First-principles data

| Compound | Space group | experiment | Functional | Result |
|---|---|---|---|---|
| Ca2 N6 Np1 Y3 | C2/m | - | DFT-r2SCAN | Y 4d electron count per atom (filled states) 1.4; occupied Y 4d band center relative to the valence band maximum -2.53 eV; Np 6d electron count per atom (filled states) 1.9; occupied Np 6d band center relative to the valence band maximum -3.07 eV; Np 5f electron count per atom (filled states) 3.7; occupied Np 5f band center relative to the valence band maximum -1.25 eV |
| LaAuS2 | P21/m | - | r²SCAN+rVV10 | single-crystal elastic constant C44 6.0 GPa; single-crystal elastic constant C55 28.1 GPa; single-crystal elastic constant C66 14.8 GPa; single-crystal elastic constant C15 12.7 GPa; single-crystal elastic constant C25 13.4 GPa; single-crystal elastic constant C35 16.3 GPa |
| Ba2Zn3In4Ga | P-4m2 | - | DFT-r2SCAN | worst-axis resistivity scaling figure of merit ρ_0 × λ 35.9 ×10⁻¹⁶ Ω m² |
| La4Co3Ga16 | P4/mmm | - | DFT-r2SCAN | Ga 4s electron count per atom (filled states) 1.1; mean energy of the filled gallium 4s states measured from the Fermi level -6.08 eV; Ga 4p electron count per atom (filled states) 2.0; mean energy of the filled gallium 4p states measured from the Fermi level -3.14 eV |
| As1 Sc3 Te2 | C2/m | - | DFT-r2SCAN | elastic shear modulus 44.6 GPa; Young's modulus of elasticity 111 GPa; ν 0.24; ρ_calc 5.40 g/cm3; bulk modulus under hydrostatic loading 72.2 GPa; A_U 0.58 |
| La1 O12 Tc3 | R3c | - | DFT-r2SCAN | electron effective mass m* 9.00 m_e |
| Au1 Ge2 La1 Ni1 | I-4m2 | - | DFT-r2SCAN | Im ε_inter at ħω = 0.5 eV 26; Im ε_inter at ħω = 0.75 eV 27; Im ε_inter at ħω = 1 eV 18; Im ε_inter at ħω = 1.25 eV 12; Im ε_inter at ħω = 1.5 eV 13; Im ε_inter at ħω = 2 eV 15 |
| Br6 K4 Ni1 | R-3c | - | r²SCAN+U+rVV10 | mean Bader atomic volume of potassium 21.4 Å^3; mean Bader atomic volume of nickel 11.7 Å^3; mean Bader atomic volume of bromine 39.1 Å^3 |
| Cl2 H1 Np1 | P6_3/mmc | - | r²SCAN+rVV10 | in-plane electron effective mass m*_ab 5.9 m_e |
| Pt2 Si2 Y1 | Fmmm | - | DFT-r2SCAN | mean Bader atomic volume of yttrium 14.8 Å^3; mean Bader atomic volume of platinum 21.9 Å^3; mean Bader atomic volume of silicon 13.6 Å^3 |
| C20H8NiS12 | P-1 | volume = 14.08 Å³/atom (diffraction) | r²SCAN+rVV10 | volume per atom 13.9 A^3/atom |
| Hf2 Rh1 Sc1 | Immm | - | DFT-r2SCAN | Im ε_inter at ħω = 0.5 eV 65; Im ε_inter at ħω = 0.75 eV 43; Im ε_inter at ħω = 1 eV 39; Im ε_inter at ħω = 1.25 eV 29; Im ε_inter at ħω = 1.5 eV 23; Im ε_inter at ħω = 2 eV 20 |
| Np1 O6 S1 | P2_1/c | - | DFT-r2SCAN | separation of the two highest valence bands in the VBM spin channel 0.00 eV; energy offset to the valence-band maximum of the other spin channel 0.62 eV |
| Cl1 Po1 | C2/m | - | r²SCAN+rVV10 shifted to the HSE06 gap | index of refraction at 589 nm for light polarized 19° from the c-axis 3.72; refractive index n at 16° from [100] (λ = 589 nm) 4.26; refractive index along the b axis at 589 nm 4.76 |
| C14H18Cl2N6O6Pd | P-1 | - | r²SCAN+rVV10 | valence-band separation E_v1 − E_v2 0.08 eV |
| Ir3 La1 Si2 | Imma | - | DFT-r2SCAN | mean Bader atomic volume of lanthanum 19.4 Å^3; mean Bader atomic volume of iridium 20.3 Å^3; mean Bader atomic volume of silicon 9.8 Å^3 |
| C6H5FN2O2 | P2_1/c | - | r²SCAN+rVV10 | electron mass parallel to the b-axis 2.2 m_e; m_e* at 8° from [101] 3.2 m_e; m_e* at 5° from [10−1] 16 m_e |
| Fr2 Te3 Zr1 | Cmcm | - | r²SCAN+rVV10 | mean Bader atomic volume of francium 47.0 Å^3; mean Bader atomic volume of zirconium 16.7 Å^3; mean Bader atomic volume of tellurium 54.5 Å^3 |
| Ni1 O6 Ti1 Tl2 | C2/m | - | r²SCAN+U | average nickel spin moment with its induced spin polarisation included 2 μB |
| Ag4 Sn4 Sr3 | Immm | - | DFT-r2SCAN | Im ε_inter at ħω = 0.5 eV 34; Im ε_inter at ħω = 0.75 eV 34; Im ε_inter at ħω = 1 eV 27; Im ε_inter at ħω = 1.25 eV 18; Im ε_inter at ħω = 1.5 eV 13; Im ε_inter at ħω = 2 eV 11 |
| Hg1 La1 Rb1 S3 | Cmcm | - | r²SCAN+rVV10 shifted to the HSE06 gap | refractive index n along [100] at λ = 589 nm 2.42; refractive index along the b axis at 589 nm 2.30; refractive index n in the crystallographic c direction at λ = 589 nm 2.48 |
| W8Mo | I4/mmm | - | DFT-r2SCAN | volume per atom 15.9 A^3/atom |
| Ag4TiSe4 | I-42m | - | r²SCAN+rVV10 | bulk modulus under hydrostatic loading 43.4 GPa |
| Ac1 Br1 N1 | C2/m | - | r²SCAN+rVV10 | bromine electric field gradient (V_zz) 2.71 ×10²¹ V/m²; bromine electric field gradient (EFG) asymmetry parameter 0.79; unsigned quadrupole coupling constant (QCC) of Br 20.3 MHz; highest NQR transition frequency for Br 11.1 MHz |
| La2ZrO5 | Pnma | - | r²SCAN with spin–orbit coupling | SOC-induced valence-band spin splitting 0.00 meV; linear-in-k valence-band spin-splitting parameter 0.00 eV Å; magnitude of the conduction-band spin splitting 0.00 meV; coefficient α of the linear-in-k spin splitting in the conduction band 0.00 eV Å |
| Ga1 Mn1 S7 Y3 | P6_3 | - | r²SCAN shifted to the HSE06 gap | long-wavelength refractive index 2.50; ε_∞ 6.24; 589 nm refractive index 2.64; optical anisotropy Δn in the long-wavelength limit 0.054; 589 nm birefringence 0.082; ν_d 13 |
| Ac1 O8 Pu2 U1 | Pmmm | - | DFT-r2SCAN | calculated fundamental gap including spin–orbit effects 0.00 eV |
| Al5 Mn1 Pt6 | C2/m | - | DFT-r2SCAN | worst-axis resistivity scaling figure of merit ρ_0 × λ 33.4 ×10⁻¹⁶ Ω m² |
| Ba2GdBiO6 | C2/m | - | DFT-r2SCAN | formation energy from the elements -2.63 eV atom⁻¹ |
| Ge3 Pt4 Sn1 Sr2 | P-4m2 | - | DFT-r2SCAN | reflectivity at 450 nm 51 %; reflectivity at 550 nm 60 %; reflectivity at 633 nm 64 %; reflectivity at 650 nm 65 % |
| Al3 Zn7 | C2/m | - | DFT-r2SCAN | elastic shear modulus 19.5 GPa; Young's modulus of elasticity 54.5 GPa; ν 0.40; ρ_calc 5.98 g/cm3; bulk modulus under hydrostatic loading 88.0 GPa; A_U 8.1 |
| As3 Mn1 Zr5 | P6_3/mcm | - | DFT-r2SCAN | m(Mn) 2.77 μB; m(As) 0.05 μB |